GaGeBi2 (space group P3) was studied in r2SCAN+rVV10, where its calculated energy gap equals 0.0 eV.
Within r2SCAN+U, Ti15VO24 (space group P1) is found to have an E_f of -3.1 eV/atom.
Within r2SCAN+rVV10, neodymium disulfide (space group P2₁/c) (remark: 4f moments left out) is found to have a net spin moment of 0.0 μB per atom.
MnSn₃ (space group P1̄) was studied in r2SCAN (remark: the magnetic order is undecided), where its max. atomic moment equals 3.76 Bohr magnetons, its net magnetization equals 0.00 T, its absolute spin polarisation at the Fermi level equals 0.00 % and its lowest energy among non-FM spin configurations, referenced to FM equals -2 meV per magnetic atom.
Within r2SCAN+U, dicalcium ferrite (space group Pnma) is found to have a bulk modulus B0 of 138 GPa.
Ge2O(BO3)2 (space group Cm) was studied in r2SCAN, where its net spin moment equals 0.0 μB per atom.
Be₂(BO₃)(NO₃) (space group C2) was studied in r2SCAN+rVV10, where its net spin moment equals 0.0 μB per atom.
Li6Al3TaF20 (space group Cmm2) was studied in r2SCAN, where its E_f equals -3.5 eV/atom.
Fe₅N (space group C2/m) was studied in r2SCAN, where its max. atomic moment equals 2.69 Bohr magnetons, its net magnetization equals 2.35 T, its absolute spin polarisation at the Fermi level equals 28 % and its lowest energy among non-FM spin configurations, referenced to FM equals 161 meV per magnetic atom.
Si4ON5H (space group Cm) was studied in r2SCAN+rVV10, where its net spin moment equals 0.0 μB per atom.
As measured, PbF2 (phase not stated) has a density of 8.24 g/cm³ (293 K, one of two values) and a cohesive energy of 3.51 eV per atom (heats of formation). plumbous fluoride (space group P4₁2₁2) was studied in r2SCAN, where its density ρ equals 7.63 g/cm³, its energy above the lowest-energy combination of other phases equals 48 meV/atom and its cohesive energy equals 4.03 eV/atom.
As measured, MnPtGa (P63/mmc) has a volume of 15.08 Å³/atom (diffraction). MnPtGa (space group F4̄3m) was studied in r2SCAN, where its average volume per atom equals 18 Å³/atom.
Within r2SCAN, Zn₃CrN₄ (space group I4̄2m) is found to have a bulk modulus B0 of 170 GPa.
gadolinium orthovanadate (space group I4₁/amd) was studied in HSE06, where its calculated energy gap equals 4.5 eV.
LiBiO₂(OH)₂ (space group P2₁/c) was studied in r2SCAN+rVV10, where its shear modulus G equals 56 GPa and its Young modulus equals 138 GPa.
ScTa₃ (space group P6₃/mmc) was studied in r2SCAN, where its density ρ equals 12.40 g/cm³, its energy above the lowest-energy combination of other phases equals 288 meV/atom, its cohesive energy equals 6.69 eV/atom and its DOS at the Fermi level equals 0.90 per eV per atom.
Y₂AgCuO₄ (space group P4̄m2) was studied in r2SCAN, where its density ρ equals 6.48 g/cm³, its energy above the lowest-energy combination of other phases equals 80 meV/atom, its cohesive energy equals 5.83 eV/atom and its DOS at the Fermi level equals 0.09 per eV per atom.
Ta₂Ge (space group I4/mcm) was studied in r2SCAN, where its E_f equals -0.3 eV/atom.
hafnium sesquioxide (space group P4₂/nmc) was studied in r2SCAN, where its bulk modulus B0 equals 260 GPa.
Within PBEsol+DMFT at 600 K with a fixed double counting, paramagnetic, CrGe₂ (space group I4/mcm) (double counting: fixed, bands: pbesol, kelvin: 600) is found to have a DMFT spectral gap in the paramagnetic state of 0.0 eV, a mass renormalisation factor within DMFT of 1.51, a linear specific-heat coefficient γ (DMFT, per f.u.) of 5.8 mJ/(mol K²), a maximum persistent local magnetic moment along one axis in the paramagnetic state (DMFT) of 0.54 Bohr magnetons and a max. local √⟨m_z²⟩ (DMFT) of 2.08 Bohr magnetons.
Within r2SCANh, Cs₄SnGe₆Si₂ (space group Cm) is found to have an E_f of -0.2 eV/atom.
Within r2SCAN+U, Li₄Cu₃NiO₇F (space group R3m) is found to have an average volume per atom of 9 Å³/atom.
Within r2SCAN+rVV10, Hf₂SnO₆ (space group P2₁/c) is found to have a calculated energy gap of 4.2 eV.
BaU₂O₆ (space group P4/mmm) was studied in r2SCAN+U, where its net spin moment equals 0.0 μB per atom.
Within r2SCAN+U, CrP₂O₇ (space group P1̄) is found to have a shear modulus G of 48 GPa and a Young modulus of 112 GPa.
MnV₁₁N₆ (space group Cm) was studied in r2SCAN, where its E_f equals -1.0 eV/atom.
Within r2SCAN, Nb₂W₆Mn (space group P3̄m1) is found to have a max. atomic moment of 2.70 Bohr magnetons, a net magnetization of 0.00 T, an absolute spin polarisation at the Fermi level of 0.00 % and a lowest energy among non-FM spin configurations, referenced to FM of -8 meV per magnetic atom.
Within PBEsol, Sc₂V₅Co₆Sb₇ (space group I4̄m2) (remark: the magnetic order is undecided) is found to have a max. atomic moment of 1.15 Bohr magnetons, a net magnetization of 0.12 T, an absolute spin polarisation at the Fermi level of 89 % and a lowest energy among non-FM spin configurations, referenced to FM of 0.0 meV per magnetic atom.
Within r2SCAN, KAlBi (space group P4/nmm) is found to have an E_f of -0.2 eV/atom.
Within r2SCAN, La4H7 (space group P-43m) is found to have a density ρ of 5.15 g/cm³, an energy above the lowest-energy combination of other phases of 22 meV/atom, a cohesive energy of 3.60 eV/atom and a DOS at the Fermi level of 0.38 per eV per atom.
GaO (space group Pnnm) was studied in r2SCAN+rVV10, where its E_f equals -1.8 eV/atom.
Ba₂Mn₂Ni₈Be₅SiAs₄ (space group I4/mmm) was studied in r2SCAN, where its shear modulus G equals 49 GPa and its Young modulus equals 125 GPa.